## AlN (space group F-43m), -2% biaxial strain in the (111) plane
DFT-PBE results
remark: doubtful
hole effective mass mh* harmonically averaged over directions: 0.669 m_0

## TaNb4N5 (space group C2/m), at 5 GPa
DFT-r2SCAN results
maximum distance from Nb to its first-shell neighbors: 2.388 angstrom
ΔV/V0: -1.576 %

## HgZnS2 (space group P3m1)
DFT-HSE06 results
calculated band-gap energy: 1.37 eV

## WVO4 (space group I-4m2), at 5 GPa
DFT-PBEsol results
atomic volume: 10.0 Å3/atom

## Tl2FBr (space group P4/mmm)
DFT-PBEsol results
elastic stiffness c13: 10.79 GPa
elastic stiffness c33: 50.20 GPa
elastic stiffness c44: 2.88 GPa

## In2GaAsSb2 (space group Pmn2_1), -1.2% uniaxial strain along [100]
DFT (LDA) results
E(ε) − E(0): 0.987 meV/atom
uniaxial stress σ (positive in tension): -0.903 GPa

## CoPt2NiSi4 (space group Pm), at 1.5 GPa
DFT-r2SCAN results
density of states within about 0.2 eV of the Fermi energy: 0.274 states/eV per atom

## cubic RbMnF3, +3% uniaxial strain along [110]
DFT (LDA) results
magnetic moment per atom: 0.00 Bohr magnetons per atom

## MnWO4 (space group P2/c), +4.5% biaxial strain in the (100) plane, other dimensions held
r2SCAN+rVV10 results
remark: doubtful
effective mass of electrons: 2.81 m_0

## Ag2ZnHgAs2S6 (space group P1), on the lattice of Ag2CdHgAs2S6
DFT-r2SCAN results
remark: doubtful
hole effective mass mh* harmonically averaged over directions: 1.462 m_0

## C14 HfFe2, +1.5% uniaxial strain along [0001]
PET-OMat-S (machine-learned potential) results
E(ε) − E(0): 1.728 meV/atom
uniaxial stress σ (positive in tension): 2.703 GPa

## GaInO3 (space group R32)
HSE06@PBE results
calculated band-gap energy: 3.20 eV
lab value: GaInO3 (β-Ga2O3 type, C2/m): band gap 3.3 eV (approximate)

## NiCuAl2 (space group P4/mmm)
revPBE results
lowest zone-center optical phonon frequency (negative if imaginary): 153.4 cm^-1

## MgCdSn2O6 (space group R3), +2% biaxial strain in the (0001) plane
HSE06@PBE results
calculated band-gap energy: 2.85 eV

## Ti3Se4 (space group C2/m)
DFT-r2SCAN results
shortest bond length from Ti to its first coordination sphere: 2.547 angstrom
maximum distance from Ti to its first-shell neighbors: 2.733 angstrom

## WCrSe4 (space group P-6m2), +3% shear strain between [1-100] and [0001]
rev-vdW-DF2 results
calculated minimum direct band gap: 0.437 eV

## rutile MgF2 (space group P42/mnm), -1% biaxial strain in the (001) plane
DFT-PBEsol results
calculated minimum direct band gap: 6.984 eV
lab value: unstrained MgF2 (P42/mnm): band gap 12.4 eV (reflectance)

## HfSnO4 (space group P-3m1)
DFT-PBEsol results
hole effective mass mh* harmonically averaged over directions: 1.616 m_0

## Mo4SSe7 (space group P3m1), -0.5% biaxial strain in the (0001) plane
PET-OMat-S+D3(BJ) (machine-learned potential) results
E(ε) − E(0): 0.619 meV/atom
average in-plane stress (σxx + σyy)/2 (tensile > 0): -1.060 GPa

## Pb5C4Ge (space group R3m), at 0.5 GPa
PW91 results
density of states within about 0.2 eV of the Fermi energy: 0.195 states/eV per atom

## AuCdSn2 (space group P-6m2), P-6m2 order with 25% unlike pairs
DFT-PBE results
atomic volume: 25.8 Å3/atom

## YScGa2N4 (space group Cm)
DFT (LDA) results
remark: doubtful
hole effective mass mh* harmonically averaged over directions: 1.337 m_0

## Sn3Si5 (space group P-43m)
GFN1-xTB (tight binding) results
estimated Vickers hardness (empirical correlation): 3.935 GPa
polycrystalline longitudinal sound velocity: 5.170 km s⁻¹
vt (polycrystal): 2.543 km s⁻¹
elastic Debye temperature θD: 288.6 K

## ZnPbSe2 (space group P4mm)
MACE-MPA-0 (machine-learned potential) results
atomic volume: 29.2 Å3/atom

## InGaAsSb (space group P3m1), -3.6% biaxial strain in the (0001) plane
DFT-r2SCAN results
density of states within about 0.2 eV of the Fermi energy: 0.116 states/eV per atom

## HfWSi (space group P3m1)
PET-OMat-S (machine-learned potential) results
VRH shear modulus G: 49.64 GPa
Hill-averaged Young's modulus: 134.2 GPa
elastic stiffness c11: 211.2 GPa
elastic stiffness c12: 98.76 GPa
elastic stiffness c13: 123.0 GPa
elastic stiffness c33: 269.3 GPa

## 1T-MnTe2
LDA (VWN) results
density of states within about 0.2 eV of the Fermi energy: 0.765 states/eV per atom
mean Fermi velocity ⟨vF⟩: 3.572 10⁵ m/s
DOS spin polarization near EF: -18.07 %
maximum spin magnetic moment on a single atom: 2.937 μ_B
lab value: MnTe2 (pyrite, Pa-3): ordered moment 5 μB (for Mn)

## MnS (space group R-3m), +0.8% biaxial strain in the (0001) plane
DFT-PBEsol results
maximum spin magnetic moment on a single atom: 4.054 μ_B
E(ε) − E(0): 0.744 meV/atom
average in-plane stress (σxx + σyy)/2 (tensile > 0): 1.084 GPa
lab value: unstrained MnS (α, Fm-3m): ordered moment 5 μB (for Mn, low temperature, neutron diffraction)

## MgY2Ge2 (space group P4/mbm)
WC results
remark: doubtful: it includes the strain energy of another functional's geometry
formation energy from the elements: -0.85 eV atom⁻¹

## SnSi6Ge7 (space group R3m), +2% uniaxial strain along [0001], other dimensions held
DFT-PBEsol results
E(ε) − E(0): 4.195 meV/atom
uniaxial stress σ (positive in tension): 3.078 GPa

## TaNbCN (space group R3m), +2% biaxial strain in the (10-10) plane
DFT-PBEsol results
unit cell dimension c: 15.68 angstrom
crystal density: 11.19 g/cm3
average nearest-neighbour interatomic distance: 2.179 angstrom
shortest bond length from Nb to its first coordination sphere: 2.167 angstrom
maximum distance from Nb to its first-shell neighbors: 2.340 angstrom
ε⊥ (normal to the (10-10) plane): -1.318 %

## Ga2Al3P2As3 (space group R3m)
MACE-MPA-0+D3(BJ) (machine-learned potential) results
remark: without LO-TO splitting
highest phonon wavenumber at q = 0 (without LO–TO splitting): 435 cm^-1